DFT results

Crystal; Symmetry; System; measured; Functional; Remark; Result
MgSiO3; R3c; +1.5% uniaxial strain along [0001]; unstrained MgSiO3 (Pbca): volume 10.43 Å³/atom (diffraction); MACE-MPA-0 (machine-learned potential); -; volume 8.7 Å³/atom
cubic MnNiAlSn; F-43m; -; -; r²SCAN; -; net magnetic moment 1.00 μB/atom
MnP-type NiSi; Pnma; biaxially strained by -0.5% in the (100) plane; "NiSi (orthorhombic Pnma): a = 5.178, b = 3.331 Å (Pnma setting, powder XRD, on the paper's own axes); unstrained NiSi (B31 (MnP type), Pnma): density 5.86 g/cm³"; GGA-PBE; -; "lattice constant a 5.211 Å; lattice constant b 3.334 Å; lattice constant c 5.595 Å; density 5.931 g/cm³; mean distance to the nearest neighbour 2.286 Å; shortest distance from Ni to its first shell of neighbours 2.286 Å"
monoclinic GaAlO3; Cm; -2% uniaxial strain parallel to [001]; -; GGA-PBEsol; -; "longest distance from Ga to its first shell of neighbours 2.044 Å; mean transverse strain 0.652 %"
monoclinic ordered Ge1.5Si1.5N4; Pm; biaxially strained by +0.8% in the (010) plane; -; GGA-PBEsol; -; "longest distance from Ge to its first shell of neighbours 1.864 Å; strain normal to the (010) plane -0.340 %"
RuCo3Si4; R3; +5.4% shear strain between [1-100] and [0001]; -; GGA-PBE; -; "density of states within about 0.2 eV of the Fermi level 0.537 states/eV per atom; spin polarisation near the Fermi level -44.42 %; largest spin moment on one atom 0.270 μB"
trigonal MoReSn2S8; P3m1; biaxially strained by +3% in the (0001) plane; -; DFT-LDA; -; density of states within about 0.4 eV of the Fermi level 0.249 states/eV per atom
TaTe4; P4/mcc; -; a = 6.515, c = 6.811 Å (X-ray diffraction); GGA-PBEsol; -; "lattice constant a 6.513 Å; lattice constant c 6.783 Å; density 7.979 g/cm³; mean distance to the nearest neighbour 2.866 Å"
TaNbCo4; P-3m1; -2% biaxial strain in the (0001) plane; -; GGA-PBE; doubtful; energy relative to the unstrained cell 13.24 meV/atom
rhombohedral AgAu5AlSn; R3m; -; -; PBE+D3(BJ); -; density of states within about 0.2 eV of the Fermi level 0.287 states/eV per atom
monoclinic AgCu4Al5; C2/m; -; -; PBE+D3(BJ); -; volume 14.4 Å³/atom
tetragonal Y2Se2Te; I-4m2; under 6 GPa pressure; -; GGA-PBE; -; volume 31.0 Å³/atom